We ran DFT (PBEsol) on B4 MgO and found that its V/N is 11.8 Å3/atom. Measurements on MgO (Fm-3m) find a volume of 9.33 Å³/atom (298 K, diffraction). We ran MACE-MPA-0 (machine-learned potential) on Fe2PdPt (Pmmm) and found that its V/N is 14.1 Å3/atom. We ran BLYP+D3 on Ge3KP3 (Pmc21) and found that its V/N is 26.4 Å3/atom. When Al3As2Sb (I-4m2) (-1% biaxial strain in the (001) plane) is calculated with r2SCAN meta-GGA, the V/N is 24.7 Å3/atom. We ran PET-MAD-S 1.6 (machine-learned potential) on HfNbO4 (P-4m2) (+2% biaxial strain in the (001) plane) and found that its V/N is 11.1 Å3/atom. We ran revPBE+D3(BJ) on Al (Fm-3m) and found that its V/N is 15.1 Å3/atom. As measured, it has a volume of 16.60 Å³/atom (diffraction). When alpha-Fe is calculated with DFT-LDA, the V/N is 10.5 Å3/atom. As measured, it has a volume of 11.64 Å³/atom (10 K, diffraction). When ordered Ge0.25Si0.75O2 (Immm) (-1.5% uniaxial strain along [010]) is calculated with DFT (PBEsol), the V/N is 8.1 Å3/atom. We ran DFT (PBE) on ordered Ga0.75Al0.25 (I4/mmm) (at 16 GPa) and found that its V/N is 15.2 Å3/atom. We ran DFT-LDA on Zn6SeTe5 (P3m1) and found that its V/N is 26.4 Å3/atom. When ordered Ga0.75Al0.25P (Cm) (+2% biaxial strain in the (010) plane) is calculated with GFN1-xTB (tight binding), the V/N is 22.8 Å3/atom. We ran PBE+D3(BJ) on HfSe4Sn (P-3m1) and found that its V/N is 25.0 Å3/atom. We ran PET-OMat-S (machine-learned potential) on HgSTeZn (R3m) (+1.5% uniaxial strain along [11-20]) and found that its V/N is 28.2 Å3/atom. We ran SevenNet-0 (machine-learned potential) on ordered Sn0.5Si0.5O2 (C2) and found that its V/N is 19.4 Å3/atom. When ordered CdS0.5Se0.5 (P-4m2) is calculated with r2SCAN meta-GGA, the V/N is 27.1 Å3/atom. When ordered HgS0.6Se0.4 (R-3m) is calculated with DFT (PBEsol), the V/N is 21.4 Å3/atom.